Calculated properties

trigonal CaCu2Se2 [P-3m1]; GW (G0W0 from HSE06); calculated minimum direct band gap: 1.760 eV
monoclinic Ba2MgCaSe4 [P2/m]; M06-SX; calculated minimum direct band gap: 2.805 eV
tetragonal CsMg4PAs2 [P4/mmm]; DD-RSH-CAM; calculated minimum direct band gap: 2.227 eV
monoclinic trizirconium tetranitride [C2/m]; r2SCAN0; calculated minimum direct band gap: 2.666 eV [lab value: Zr3N4 (cubic Th3P4 type, I-43d): band gap 1.6 eV (direct; spectroscopy combined with theory, soft X-ray spectroscopy)]
cubic Sr2AuSb [Fm-3m]; MN12-SX; calculated minimum direct band gap: 1.343 eV
SrGa4O7 [C2/c]; DFT-LDA; calculated minimum direct band gap: 2.487 eV
tetragonal ordered Sr0.5Ca0.5O [I41/amd]; DD-r2SCANH; calculated minimum direct band gap: 6.144 eV
monoclinic Rb2Li2SiO4 [C2/m]; DFT-LDA; calculated minimum direct band gap: 3.774 eV
LaSF [P63/mmc]; HISS+SOC; calculated minimum direct band gap: 3.340 eV [lab value: LaSF (P4/nmm): band gap 2.71 eV (powder, diffuse reflectance)]
tetragonal RbLi2VO4 [I-42m], on the lattice of KLi2VO4; GGA-PBEsol; calculated minimum direct band gap: 3.770 eV
monoclinic Na2Se5 [C2/m], on the lattice of Na2Te5; DFT-LDA; calculated minimum direct band gap: 0.632 eV
rhombohedral Li4ZnN2 [R-3m]; HSE06 hybrid DFT; calculated minimum direct band gap: 3.112 eV
orthorhombic Rb3K3Hg3Te2Se [Imm2], at 1 GPa; r2SCAN meta-GGA; calculated minimum direct band gap: 2.284 eV
orthorhombic SrMgS4 [I222]; DD-RSH-CAM; calculated minimum direct band gap: 3.941 eV
Rb2ZrI6 [Fm-3m]; r2SCAN+rVV10; calculated minimum direct band gap: 1.962 eV
trigonal caesium hexachloroplumbate(IV) [P-3m1]; optB86b-vdW; calculated minimum direct band gap: 1.184 eV
monoclinic Rb2TiBr4I2 [C2/m]; HSE06 hybrid DFT; calculated minimum direct band gap: 2.408 eV
trigonal AlBPSb [P3m1], +2% biaxial strain in the (0001) plane; PBEsol+SOC; calculated minimum direct band gap: 0.716 eV
tetragonal copper cadmium germanium selenide, -3.6% biaxial strain in the (001) plane, other dimensions held; evGW0@r2SCAN; calculated minimum direct band gap: 0.773 eV [lab value: unstrained Cu2CdGeSe4 (I-42m): band gap 1.29 eV (300 K)]
CdBeSSe [Pmn21]; r2SCAN+D4; calculated minimum direct band gap: 2.476 eV
hexagonal BaPdO3 [P63mc], -1.2% uniaxial strain along [11-20]; GW (G0W0 from HSE06); calculated minimum direct band gap: 4.086 eV
α-B [R-3m], +0.75% uniaxial strain along [11-20]; HSE06 hybrid DFT; calculated minimum direct band gap: 2.603 eV [lab value: B (amorphous): smallest direct gap 2.08 eV (298 K, onset of direct absorption, tentative assignment, 0.37 um film, optical absorption)]
hexagonal BaFBr [P-6m2], on the lattice of BaFI; r2SCAN meta-GGA; calculated minimum direct band gap: 5.069 eV [lab value: unstrained BaFBr (P4/nmm): optical gap 7.6 eV (excitation spectrum threshold)]
tetragonal ordered HgSn0.5Si0.5P2 [I-4]; GGA-PBEsol; calculated minimum direct band gap: 0.437 eV
rhombohedral ordered In0.6Ga0.4As0.4P0.6 [R3m]; r2SCAN meta-GGA; calculated minimum direct band gap: 0.388 eV
rhombohedral ordered Zn0.25Mg0.75S0.75Se0.25 [R3m]; HSE06 hybrid DFT; calculated minimum direct band gap: 3.309 eV
rhombohedral Cs3TeO3F3 [R3]; r2SCAN meta-GGA; calculated minimum direct band gap: 3.654 eV
trigonal GeBi4Te7 [P-3m1], -2.4% uniaxial strain along [11-20], other dimensions held; HSE06 hybrid DFT; calculated minimum direct band gap: 0.860 eV [lab value: unstrained GeBi4Te7 (P-3m1): band gap 0.21 eV (electrical resistivity)]
orthorhombic PbSnS2 [Amm2]; HSE06 hybrid DFT; calculated minimum direct band gap: 1.340 eV
cubic LiYPtSn [F-43m]; sX-LDA; calculated minimum direct band gap: 1.183 eV
triclinic NiSe6Br2 [P-1], on the lattice of PdSe6Br2; HSE06 hybrid DFT; calculated minimum direct band gap: 1.820 eV
monoclinic Cu2CdSnSSe3 [Cm]; HSE06 hybrid DFT; calculated minimum direct band gap: 0.819 eV